DFT results

crystal & space group & case & expt. & functional & result \\
\hline
CuMnO₂ & P1̄ & - & a = 5.575, b = 2.88, c = 5.893 Å (triclinic distorted delafossite, C-1 setting, 2 K, neutron powder diffraction, on the paper's own axes); CuMnO2 (crednerite, C2/m): density = 5.34 g/cm³ & DFT (r2SCAN) & lattice parameter along the a axis 2.878 Å; cell parameter along the b axis 3.130 Å; c-axis lattice parameter 5.885 Å; theoretical density 5.446 g/cm^3; mean NN distance 1.855 Å; min. Cu–1NN distance 1.832 Å \\
Mo₂WRu₄Co & C2/m & at a pressure of 10 GPa & - & DFT (r2SCAN) & lattice parameter along the a axis 7.482 Å; cell parameter along the b axis 7.635 Å; c-axis lattice parameter 5.322 Å; theoretical density 12.85 g/cm^3; mean NN distance 2.661 Å; min. Ru–1NN distance 2.661 Å \\
Ti₄CdC₃ & P6₃/mmc & - & - & DFT (r2SCAN) & lattice parameter along the a axis 3.094 Å; c-axis lattice parameter 24.29 Å; theoretical density 5.608 g/cm^3; mean NN distance 2.222 Å \\
Ba₃FeSb₂O₆ & P3̄m1 & - & - & DFT (r2SCAN) & lattice parameter along the a axis 5.835 Å; c-axis lattice parameter 6.950 Å; theoretical density 6.542 g/cm^3; mean NN distance 2.236 Å \\
Ti₃MoRu₃Co & P4mm & - & - & DFT-PBEsol & lattice parameter along the a axis 3.010 Å; c-axis lattice parameter 12.24 Å; theoretical density 9.014 g/cm^3; mean NN distance 2.598 Å; min. Ru–1NN distance 2.611 Å; largest Ru–ligand distance in the first coordination shell 3.209 Å \\
HfMnIrRh & F4̄3m & - & - & DFT (r2SCAN) & lattice parameter along the a axis 6.316 Å; theoretical density 13.94 g/cm^3; mean NN distance 2.735 Å \\
NiTa₂Se₆ & C2/m & - & - & r2SCAN+rVV10 & lattice parameter along the a axis 12.65 Å; cell parameter along the b axis 3.391 Å; c-axis lattice parameter 10.41 Å; theoretical density 7.554 g/cm^3; mean NN distance 2.447 Å; interaxial angle β in the conventional cell 118.3 deg \\
CaHfN₂O₈ & P3̄ & - & - & DFT (r2SCAN) & lattice parameter along the a axis 4.590 Å; c-axis lattice parameter 7.103 Å; theoretical density 4.799 g/cm^3; mean NN distance 1.529 Å \\
thoreaulite (Ta₂SnO₆) & - & at a pressure of 10 GPa & - & hybrid DFT (HSE06) & lattice parameter along the a axis 16.77 Å; cell parameter along the b axis 4.792 Å; c-axis lattice parameter 5.397 Å; theoretical density 8.832 g/cm^3; mean NN distance 1.917 Å; min. Ta–1NN distance 1.860 Å \\
OsS₂Br₁₂ & C2/m & - & - & r2SCAN+rVV10 & lattice parameter along the a axis 13.92 Å; cell parameter along the b axis 11.19 Å; c-axis lattice parameter 6.263 Å; theoretical density 4.327 g/cm^3; mean NN distance 2.349 Å; interaxial angle β in the conventional cell 107.4 deg \\
SrPbH2O2ClBr & P3m1 & -0.8% uniaxial strain along [11-20] & - & hybrid DFT (HSE06) & lattice parameter along the a axis 4.202 Å; c-axis lattice parameter 10.32 Å; theoretical density 4.699 g/cm^3; mean NN distance 1.826 Å; min. Pb–1NN distance 2.508 Å; largest Pb–ligand distance in the first coordination shell 2.522 Å \\
Fe₆AlGe & P6̄m2 & spin-polarized, FM & - & DFT-PBEsol & lattice parameter along the a axis 5.080 Å; c-axis lattice parameter 4.123 Å; theoretical density 7.834 g/cm^3; mean NN distance 2.475 Å \\
KTlI2 & R-3m & at 2 GPa & - & hybrid DFT (HSE06) & lattice parameter along the a axis 4.834 Å; c-axis lattice parameter 23.92 Å; theoretical density 5.117 g/cm^3; mean NN distance 3.424 Å; min. K–1NN distance 3.418 Å; largest K–ligand distance in the first coordination shell 3.418 Å \\
NiAs-type BeTe & P63/mmc & at 5 GPa & BeTe (zincblende, F-43m) at ambient pressure: density = 5.09 g/cm³ (calculated density) & DFT (r2SCAN) & lattice parameter along the a axis 3.771 Å; c-axis lattice parameter 5.917 Å; theoretical density 6.226 g/cm^3; mean NN distance 2.632 Å; min. Te–1NN distance 2.632 Å; largest Te–ligand distance in the first coordination shell 2.632 Å \\
NiCuSn & Imma & at a pressure of 4.5 GPa & - & DFT (r2SCAN) & lattice parameter along the a axis 4.765 Å; cell parameter along the b axis 4.975 Å; c-axis lattice parameter 7.057 Å; theoretical density 9.566 g/cm^3; mean NN distance 2.558 Å; mean bond length between the Sn site and its 16 nearest neighbours 2.911 Å \\
ordered Hf₁.₅Ti₀.₅Pt₃ & Amm2 & under biaxial strain of +0.5% in the (001) plane & - & DFT (r2SCAN) & lattice parameter along the a axis 4.866 Å; cell parameter along the b axis 4.868 Å; c-axis lattice parameter 14.53 Å; theoretical density 16.92 g/cm^3; mean NN distance 2.722 Å; min. Ti–1NN distance 2.681 Å \\